DFT results

[rigid-ion Morse (force field)] Al4SnGeSi2O14 (Cm) (remark: doubtful: the cell and its end members may not have kept one structure): energy of mixing from Al2GeSiO7 and Al2SnSiO7 in the Cm structure = 8.374 meV/atom
[r2SCAN meta-GGA] alpha-Ga4GeO8, Al replacing Ga (6-fold site), 1 in 8: lattice constant a = 12.16 Å, lattice constant b = 2.997 Å, lattice constant c = 9.388 Å, mean distance from the doped site to its 6 nearest neighbours = 1.927 Å, change in volume per atom = -1.499 %
[DFT (PBE)] SnPbGeSi3N8 (Pm): density = 5.467 g/cm³, mean distance to the nearest neighbour = 1.812 Å, lattice constant a = 7.984 Å, lattice constant b = 3.129 Å, lattice constant c = 8.118 Å, β of the conventional cell = 117.0 °
[DFT (PBEsol)] HfZrCN (R3m), neutral H interstitial defect, 28-atom cell, from the pure elements: formation energy = 1.2 eV
[PW91] vanadium dioxide (VO2), (100)-oriented film, about 11 Å thick: work function = 5.9 eV
[r2SCAN+D3(BJ)] ZrTaSnSe6 (P3m1) (remark: doubtful): density of states within about 0.4 eV of the Fermi level = 0.253 states/eV per atom
[PW91] La5Bi3 (P63/mcm) (remark: doubtful): density of states within about 0.4 eV of the Fermi level = 1.004 states/eV per atom
[DFT-LDA] Bi2SSe2 (R-3m), freestanding sheet, 2 layers: electron affinity = 5.4 eV
[PBEsol+D3(BJ)] ordered Na1.5Li0.5O (Pn-3m): volume = 12 Å³ per atom
[BLYP] titanium orthosilicate (TiSiO4) (Cmmm), (100) surface, 15.7 Å film: electron affinity = 6.3 eV
[PBE+D3(BJ)] Cd2ZnSe3 (I-4m2), (100) surface, 4.3 Å film (remark: doubtful: it includes the strain energy of another functional's geometry): surface energy = 0.5 J/m²
[DFT (PBEsol)] Hf2ZrSi3N8 (P1): density = 6.630 g/cm³, mean distance to the nearest neighbour = 1.805 Å, lattice constant a = 5.723 Å, lattice constant b = 5.726 Å, lattice constant c = 5.751 Å, mean distance from Zr to its 4 nearest neighbours = 2.098 Å
[DFT (PBE)] LaIr2Si2 (I4/mmm): volume = 18 Å³ per atom [measured: volume 17.18 Å³/atom (diffraction)]
[PBE+D3(BJ)] Bi2BrI3Cl2, freestanding sheet: calculated band gap = 2.8 eV
[DFT (PBEsol)] ordered InP0.5As0.5 (R3m): lattice constant a = 4.230 Å, lattice constant c = 41.45 Å, density = 5.205 g/cm³, mean distance to the nearest neighbour = 2.575 Å, shortest distance between two atoms = 2.548 Å
[DFT (PBEsol)] Cd2Ag2AsPO8 (Amm2): mean electron effective mass = 0.30 electron masses